DFT results

With r2SCAN meta-GGA, we obtain for the neutral point defect V_{O} in NiCu2O4 (space group C2/c, monoclinic) (oxygen-rich environment) a formation energy of 0.75 eV.
With HSE06 hybrid DFT, we obtain for ZnNa2GeO4 (space group Pc, monoclinic) a theoretical band gap of 4.54 eV.
With r2SCAN meta-GGA, we obtain for Ir2MgO6 (space group P-31m, trigonal) a bulk modulus of 130 GPa.
Calculations on the (100) surface of MgZrZn2 (space group P4/mmm) with r2SCAN meta-GGA yield an adsorption energy of whole H2 in r2SCAN of -0.41 eV.
Calculations on GdCoSn2 (space group Cmcm) with r2SCAN meta-GGA yield a shear modulus of 44 GPa and a Young's modulus of 112 GPa.
Calculations on CdCa2P2 (space group Cmc2_1, orthorhombic) with r2SCAN meta-GGA yield a volume of 23.8 Å³ per atom. Experiment gives it a volume of 23.95 Å³/atom (296 K, diffraction).
With r2SCAN+U+rVV10, we obtain for 2H-CuScO2 (space group P63/mmc) a theoretical least direct gap of 3.10 eV. When CuScO2 (3-layer polytype, R-3m) is measured, the optical gap is 3.88 eV (powder, UV-vis absorption spectra).
With LDA against the same mixture relaxed again, we obtain for Ag6Pt (space group R-3m, rhombohedral) (compare: mixture) an energy in LDA above the mixture of its competing phases of 60 meV per atom.
Calculations on HgCaBaTe3 (space group Cmcm, orthorhombic) with HSE06 hybrid DFT yield a theoretical least direct gap of 1.62 eV and a theoretical band gap with spin-orbit coupling of 1.34 eV.
With r2SCAN meta-GGA, we obtain for the (001) surface of NaSr5Tl6 (space group Immm) a surface energy of 0.52 J/m².
With r2SCAN meta-GGA, we obtain for a ZrTl2Te3(10-1) slab (space group P2_1/m, monoclinic) a surface energy of 0.14 J/m².
With DFT (PBEsol), we obtain for a MgCaSi(102) slab (space group Pnma, orthorhombic) a surface energy of 0.98 J/m².
With r2SCAN+rVV10, we obtain for a VZrO4(101) slab (space group P2/c, monoclinic) (against: CdTe) a semilocal ionisation energy of 4.16 eV and a semilocal electron affinity of 3.88 eV.
With r2SCAN meta-GGA, we obtain for an ordered Hf0.8Zr0.2N(310) slab (space group I4/m, tetragonal) a surface energy of 1.63 J/m².
With TASK, we obtain for KSr2Si3O9H (space group P-1, triclinic) a theoretical excess of the least direct gap over the band gap in TASK of 0.01 eV.
With r2SCAN meta-GGA, we obtain for a CuYO3(301) slab (space group Pnma, orthorhombic) (remark: may be polar) a surface energy of 1.33 J/m².
With r2SCAN meta-GGA, we obtain for Cr2V3 (space group I4/mmm, tetragonal) a mean energy of a set of vacancies of 2.60 eV.
With r2SCAN meta-GGA, we obtain for Ni3La3Si (space group C2/m, monoclinic) a net magnetic moment of 0.00 μB per atom.
With BEEF-vdW against the same mixture relaxed again, we obtain for AlMoZr (space group Amm2, orthorhombic) (compare: mixture) an energy in BEEF-vdW above the mixture of its competing phases of 16 meV per atom.
With r2SCAN meta-GGA, we obtain for the (11-20) surface of Ti3GaAl2 (space group P-3m1) (remark: perhaps lowered by a distortion) a surface energy of 1.53 J/m².
Calculations on Bi2SrTe4 (space group R-3m, rhombohedral) with r2SCAN meta-GGA (remark: with spin-orbit coupling) yield an energy above competing phases of 42 meV/atom.
With r2SCAN meta-GGA, we obtain for Fe3Pd4Cu (space group P4/mmm) a largest atomic moment of 3.31 μB, a magnetisation of 1.15 T, a size of the spin polarisation at Fermi level of 58 % and a lead of parallel spins over the best other order of 5 meV per magnetic atom.
With r2SCAN meta-GGA, we obtain for the point defect Si_{i} in scheelite-type VYO4 (space group I4_1/a, tetragonal) a volume that one added Si atom takes up of 8.7 Å³ and a change of the cell's net moment with one Si atom added of 2 μB.
With DFT (PBEsol), we obtain for a MoTa4As4(120) slab (space group I4/m, tetragonal) a surface energy of 1.47 J/m².
With r2SCAN meta-GGA, we obtain for tetragonal CrB (space group I41/amd) (remark: the magnetic order is undecided) a net magnetic moment of 0.00 μB per atom.
Calculations on Ti3Ta2MoB4 (space group P2/m) with r2SCAN meta-GGA yield a density of 9.02 g/cm³, an energy above competing phases of 28 meV/atom, a cohesive energy of 6.74 eV/atom and a states at Fermi level of 0.51 per eV per atom.
Calculations on Ga2BaGeSe6 (space group P1, triclinic) with r2SCAN meta-GGA yield a volume of 27.4 Å³ per atom.
With r2SCAN meta-GGA, we obtain for Al2PdOs (space group P4/mmm, tetragonal) a net magnetic moment of 0.00 μB per atom.
With r2SCAN meta-GGA, we obtain for Nb15OsN20 (space group Cm, monoclinic) a volume of 11.2 Å³ per atom.
Calculations on InZr2C MAX phase with r2SCAN+rVV10 yield a shear modulus of 91 GPa and a Young's modulus of 222 GPa.
Calculations on CdZrAs2O8 (space group I-4m2, tetragonal) with r2SCAN+rVV10 yield a formation energy of -2.03 eV per atom.
With r2SCAN meta-GGA, we obtain for Zn10Pt45Sb5N (space group P4/m, tetragonal) (spin-restricted) a density of 17.90 g/cm³, a cohesive energy of 4.99 eV/atom and a states at Fermi level of 0.589 per eV per atom.